Simulation summary

We ran r2SCAN+D3(BJ) on trigonal GaIn3Te2Se2 [P3m1] and found that its mh* (harmonic average over directions) is 0.261 m₀.
When cubic AlNaCs2Cl6 [Fm-3m] is calculated with DFT-PBE (remark: doubtful), the mh* (harmonic average over directions) is 1.892 m₀.
We ran DFT-r2SCAN on Pb3Ti2SnO9 [P4/mmm] (at 6 GPa) (remark: doubtful) and found that its mh* (harmonic average over directions) is 0.489 m₀.
When geikielite (TiMgO3) is calculated with DFT-r2SCAN (remark: doubtful), the mh* (harmonic average over directions) is 2.435 m₀.
We ran revPBE on rhombohedral PtMgSr3O6 [R-3c] (-1.6% uniaxial strain parallel to [1-100]) (remark: doubtful: the differences between the cells may be largely numerical noise or rounding) and found that its mh* (harmonic average over directions) is 1.728 m₀.
When monoclinic Ti2Sc2O7 [C2/m] is calculated with DFT-r2SCAN (remark: doubtful), the mh* (harmonic average over directions) is 1.390 m₀.
When orthorhombic SnGeSi2O8 [Pmmm] (+0.8% uniaxial strain parallel to [010]) is calculated with DFT (LDA), the mh* (harmonic average over directions) is 1.427 m₀.
We ran DFT-PBEsol on rhombohedral FeLaO3 [R-3c] and found that its mh* (harmonic average over directions) is 0.520 m₀ and its largest on-site spin moment is 3.653 μB. Experimentally, FeLaO3 (orthorhombic perovskite, Pnma) has an ordered moment of 4.6 μB (for Fe).
We ran PBEsol+U on a sheet of CuF2 (+1.2% biaxial strain in its plane) and found that its mh* (harmonic average over directions) is 1.959 m₀ and its largest on-site spin moment is 0.789 μB.
We ran DFT-PBE on tetragonal ZrSrO3 [I4/mcm] (-1.6% uniaxial strain parallel to [001]) (remark: doubtful) and found that its mh* (harmonic average over directions) is 2.401 m₀.
When monoclinic LuYSi2O7 [C2] is calculated with DFT-PBEsol, the mh* (harmonic average over directions) is 2.572 m₀.
When a 2D sheet of MoW3S7Te (biaxially strained in plane by -1.2%) is calculated with PW91, the mh* (harmonic average over directions) is 0.510 m₀.